Simulation summary

formula  symmetry  functional  remark  V/N [Å³ per atom]  lab value
Ba2Ag3PdZn4  C222  PBEsol  -  21.8  -
Ti3CN2  P4/nmm  PBEsol  -  9.5  -
MnPdNi4  P4mm  PBEsol  -  11.6  -
Sc5Ag4In  P4/mmm  r2SCAN  -  20.4  -
BaRuP  P4/nmm  HSE06  -  27.1  -
InGa3Al2AsSb5  P1  MACE-MPA-0 (machine-learned potential)  -  29.6  -
ordered Ba0.5Sr0.25Ca0.25O  P4/mmm  SevenNet-0 (machine-learned potential)  -  19.3  -
lutetium monosilicide  P2_1/m  PBEsol  -  19.4  -
Sc6PtSe2  P-62m  MACE-MPA-0 (machine-learned potential)  -  20.2  -
Zn2Sn2BiAsSb2  P1  r2SCAN  -  30.6  -
InAl2BP4  Amm2  PBEsol  -  19.2  -
PbSnS2  P-3m1  PBEsol  -  24.6  -
SrZrAs2O8  C2/m  r2SCAN  -  15.0  -
ScAuIn  P-6m2  PBEsol  -  20.0  -
antimony  Imma  rev-vdW-DF2  -  31.0  Sb (R-3m): volume 30.20 Å³/atom (diffraction)
Sr2Zr3O8  C2/m  rigid-ion Morse (force field)  -  15.9  -
NaGaSe2  I-42d  r2SCAN  -  26.5  -
Mn2Fe4Co  C2  PBEsol  doubtful: it relaxed to a cell whose proportions differ from the given one's by over 8%  10.3  -
Ti2MoGe6  C222  SevenNet-0 (machine-learned potential)  -  15.8  -
Fe4P2O11  P-1  r2SCAN  not the ground state  10.7  -
Au5In2  C2/c  SevenNet-0 (machine-learned potential)  -  20.2  -
Cr4Co3IrC2  Cm  SevenNet-l3i5 (machine-learned potential)  -  10.6  -
Sn2SbTe4  Fdd2  PBEsol  -  33.3  -
MgCd3Se2Te2  Cm  r2SCAN  -  31.3  -
B1 americium phosphide  -  rVV10  -  24.2  volume 23.29 Å³/atom (diffraction)
YbPt3  Pm-3m  PBEsol  -  16.5  volume 16.99 Å³/atom (diffraction)
Al2BAs3  I-4m2  PBEsol  -  19.7  -
copper germanium sulfide  Cmc2_1  HSE06  -  18.7  -
ScZnIn  P6_3mc  PBEsol  -  19.5  -
SnZnS2  P6_3mc  rVV10  -  24.3  -
NbVRh2In  I4mm  PET-MAD-S 1.6 (machine-learned potential)  -  15.8  -
Al2Te5  P-1  PET-OMAD-S+D3(BJ) (machine-learned potential)  -  28.6  -